Calculated properties

PBE+D4 gives Sb2SeTe2 in R3m (+0.8% biaxial strain in the (0001) plane) a strain energy E_s of 0.919 meV atom⁻¹ and an average of the two in-plane principal stresses (tension taken as positive) of 0.605 GPa.
r²SCAN gives a two-dimensional (2D) nanosheet of magnesium chloride a VBM depth below vacuum of 8.67 eV.
LAK gives Sr2AlBiO6 in Fm-3m, No. 225 a calculated minimum direct band gap of 0.673 eV.
PET-OMat-S (machine-learned potential) predicts that Y2BiAlO6 in Fm-3m (remark: without LO-TO splitting) has an ω_max(Γ) of 816 1/cm.
GGA-PBEsol predicts that Cu2ZnSnSTe3 in P1, No. 1 (under uniaxial strain of -2.4% in the [001] direction) (remark: doubtful) has a N(E) within ~0.2 eV of E_F of 0.042 states/eV per atom.
GGA-PBEsol predicts that GaAlNSb in Pmm2, No. 25 has a density of states at the Fermi level of 0.312 states/eV per atom and a mean Fermi velocity ⟨v_F⟩ of 7.715 10⁵ m/s.
HSE06 predicts that GeSi11 in Pmm2, No. 25 has a calculated minimum direct band gap of 1.288 eV.
SevenNet-l3i5 (machine-learned potential) predicts that hafnium disulfide in P42/nmc, No. 137 has a frequency of the lowest Γ-point optical mode (negative values denote imaginary frequencies) of 36.35 1/cm.
HSE06 predicts that Pb2HfSnO6 in P4/mmm has a calculated band gap of 3.63 eV.
r²SCAN gives RbAgO in I4/mmm, No. 139 (initial space group I4/mmm) a unit-cell parameter a of 10.05 angstrom, a c-axis lattice parameter of 5.802 angstrom, a density of 4.748 g/cc, an avg. NN distance r_NN of 2.310 angstrom and a shortest interatomic distance involving Ag of 2.052 angstrom. Experiment gives it a = 10.025, c = 5.67 Å.
SCAN predicts that β-dimolybdenum nitride (remark: doubtful: it includes the strain energy of another functional's geometry) has a ΔE_f of -0.30 eV atom⁻¹. Experimentally, it has a formation enthalpy of -69.61 kJ/mol (powder, 298 K, combustion calorimetry).
r²SCAN gives Si5Ge4Sn in R3m (at 4 GPa) a unit-cell parameter a of 3.919 angstrom, a c-axis lattice parameter of 48.32 angstrom, a density of 4.261 g/cc, an avg. NN distance r_NN of 2.380 angstrom, a minimum first-shell distance around Ge of 2.364 angstrom and a distance from Ge to its farthest first-shell neighbor of 2.508 angstrom.
r²SCAN predicts that In4BSc3N8 in P3m1 has an effective mass of electrons of 0.19 m_e.
LDA gives a two-dimensional (2D) nanosheet of titanium trichloride a maximum spin magnetic moment on a single atom of 0.755 μB.
vdW-DF2 predicts that WMoO6 in Pmma (Pmma order with 33% unlike pairs) has a V/N of 14.9 Å³ per atom.
LDA predicts that GeSc2Te4 in I-4m2 (at 4 GPa) has a V/N of 25.6 Å³ per atom.